crystal  space group  system  expt.  theory  remark  bulk modulus [GPa]
Mg₅Se₂Te₃  R3̄m, no. 166  -  -  PET-MAD-S 1.6 (machine-learned potential)  -  53
Mo  Im3̄m, no. 229  -  bulk modulus 273 GPa (bcc)  PBE  -  266
Ga₂InP₂As  I4̄m2, no. 119  -  -  PET-OMat-S (machine-learned potential)  -  64
MnLa₂SiO₆  P4/mmm, no. 123  -  -  MACE-MPA-0 (machine-learned potential)  -  159
Lu4Sb2O  I4/mmm  -  -  MACE-MPA-0 (machine-learned potential)  doubtful: it relaxed to a cell whose proportions differ from the given one's by over 8%  78
BSbO₄  I4̄, no. 82  -  -  SevenNet-0+D3(BJ) (machine-learned potential)  -  35
Ga3P2Sb  P3m1  on the lattice of In3P2Sb  -  MACE-MPA-0 (machine-learned potential)  -  14
Pt₆MoNb  P6̄m2, no. 187  -  -  SevenNet-0 (machine-learned potential)  -  241
ZrTiN2  P4/mmm  -  -  r²SCAN  -  271
cubic Sr₂Si  Fm3̄m, no. 225  -  -  BLYP+D3(BJ)  -  31
CuMgO₂  Amm2, no. 38  -  -  MACE-MPA-0 (machine-learned potential)  -  164
pyrochlore Zr₂Lu₂O₇  -  -  -  r²SCAN+D3(BJ)  -  185
rocksalt ScN  -  -  bulk modulus 221 GPa (powder, synchrotron XRD in a diamond anvil cell to 53.9 GPa)  PBE  -  201
Zn₃Cd₃MgSe₇  R3m, no. 160  -  -  PET-OMat-S (machine-learned potential)  -  48
2H-Au  -  -  Au (fcc, Fm-3m): bulk modulus 166 GPa  BLYP  -  116
NiMgF₄  Cmmm, no. 65  -  -  PET-OMat-S (machine-learned potential)  -  100